Simulation summary

When HfO2 (P21/c) is measured, the volume is 11.53 Å³/atom (diffraction).
Q: What does DFT-r2SCAN give for anatase HfO2?
A: The volume is 14.0 Å³ per atom.

Q: What does DFT-PBEsol give for Mg3CdO4 (Pmmm)?
A: The formation energy is -2.27 eV per atom.

Q: What does DFT-r2SCAN give for InAl2N3 (P3m1)?
A: The lattice constant a is 3.238 Å, the lattice constant c is 15.93 Å, the density is 4.840 g/cm³ and the mean distance to the nearest neighbour is 1.920 Å.

Q: What does DFT-HSE06 give for half-Heusler ZrPdSn ((111)-plane biaxial strain: -1%)?
A: The calculated smallest direct gap is 1.408 eV, the energy relative to the unstrained cell is 3.537 meV/atom and the mean in-plane stress, positive in tension is -2.609 GPa.

Task: estimate the DFT-PBEsol result for Sc2Ge2Se7 (C2/m) (remark: without LO-TO splitting).
Answer: highest zone-center phonon 261 cm⁻¹

Q: What does DFT-r2SCAN give for TaTiFe4 (F-43m) (remark: doubtful)?
A: The density of states within about 0.2 eV of the Fermi level is 0.697 states/eV per atom, the spin polarisation near the Fermi level is -13.16 % and the largest spin moment on one atom is 2.389 μB.

Q: What does AM05 give for WRuIrRh (Pmmm)?
A: The formation energy is -0.24 eV per atom.

Task: estimate the DFT-HSE06 result for NaZnCl3 (R-3).
Answer: volume 22.6 Å³ per atom

Q: What does PET-OMAD-S (machine-learned potential) give for PdAgZn (I4mm)?
A: The bulk modulus is 135 GPa.

Task: estimate the MACE-MPA-0 (machine-learned potential) result for Mg4LaAg (P4/mmm) (fixed Mg4ScAg cell).
Answer: lowest optical phonon at the zone centre (negative if imaginary) 65.37 cm⁻¹

Task: estimate the HSE06+D3(BJ) result for SNF (P-421c) (at 1 GPa).
Answer: volume 13.9 Å³ per atom

Task: estimate the PET-MAD-S 1.6 (machine-learned potential) result for ZnPbP2 (I-42d).
Answer: shear modulus (Hill average) 32.29 GPa, Young's modulus (Hill average) 82.98 GPa, elastic constant C11 91.88 GPa, elastic constant C12 49.58 GPa, elastic constant C13 50.67 GPa and elastic constant C33 92.83 GPa

Q: What does DFT-HSE06 give for BaAu2 (P6/mmm)?
A: The calculated band gap is 0.00 eV.

Task: estimate the DFT-r2SCAN result for Hg2Zn3S5 (R3m) (uniaxial strain ∥ [11-20]: +2%) (remark: without LO-TO splitting).
Answer: highest zone-center phonon 335 cm⁻¹

Q: What does LDA (VWN) give for Ru2IrSi3 (P4/mmm)?
A: The density of states within about 0.2 eV of the Fermi level is 0.501 states/eV per atom.

Task: estimate the DFT-HSE06 result for Ru3Zn2Si (Cmmm) (fixed Ru3Al2Si cell).
Answer: calculated band gap 0.00 eV

Q: What does OFR2 give for SrCaLa4In2N2 (I4/mmm) (+3.6% uniaxial strain along [110])?
A: The volume is 26.6 Å³ per atom.

Task: estimate the DFT-r2SCAN result for SnSi7C8 (R3m) (remark: without LO-TO splitting).
Answer: highest zone-center phonon 963 cm⁻¹

Task: estimate the DFT-PBEsol result for Al5PAs2Sb2 (Imm2).
Answer: calculated band gap 0.90 eV

Q: What does DFT-PBEsol give for Ti3CuZn2 (P4mm)?
A: The Drude plasma energy (along c) is 3.312 eV, the resistivity times mean free path, ρλ (mean over directions) is 10.47 10⁻¹⁶ Ω m², the resistivity times mean free path, ρλ (in the basal plane) is 8.212 10⁻¹⁶ Ω m², the resistivity times mean free path, ρλ (along c) is 23.27 10⁻¹⁶ Ω m², the Poisson's ratio (Hill average) is 0.330 and the longitudinal speed of sound in a polycrystal is 5.385 km/s.

Task: estimate the DFT-HSE06 result for NdInOSe2 (P4/nmm) (pressure: 3 GPa).
Answer: largest spin moment on one atom 2.830 μB

As measured, unstrained Sb2S3 (Pnma) has a volume of 24.37 Å³/atom (diffraction).
Q: What does DFT (LDA) give for stibnite Sb2S3 (Pnma) (+3% biaxial strain in the (001) plane)?
A: The volume is 23.6 Å³ per atom.

Q: What does DFT-r2SCAN give for Ta3RuN4 (P-6m2)?
A: The density of states within about 0.2 eV of the Fermi level is 0.459 states/eV per atom.

Q: What does SCAN+rVV10 give for CuAlTe2 (P-4m2)?
A: The volume is 26.7 Å³ per atom.

Task: estimate the DFT-PBEsol result for CaYAuTe3 (Cmcm).
Answer: bulk modulus 45 GPa

Q: What does DD-RSH-CAM give for Cd3Nb2O8 (C2/m)?
A: The calculated band gap is 5.95 eV.

Q: What does DFT-r2SCAN give for Mo8NbW (P-1)?
A: The density of states within about 0.2 eV of the Fermi level is 0.506 states/eV per atom.

Task: estimate the DFT-r2SCAN result for In2S2Te (Cc).
Answer: formation energy -0.62 eV per atom

Task: estimate the r2SCAN-L result for Pb6S5Se (C2/m).
Answer: calculated band gap 0.57 eV

Task: estimate the DFT-HSE06 result for CaLaPd (I4mm).
Answer: calculated band gap 0.00 eV

Q: What does TM give for Sc3Ni2Zn (P4/mmm) (fixed Sc3Pd2Zn cell)?
A: The density of states within about 0.2 eV of the Fermi level is 0.698 states/eV per atom.

Task: estimate the DFT-r2SCAN result for In2Se (P-3m1).
Answer: volume 27.6 Å³ per atom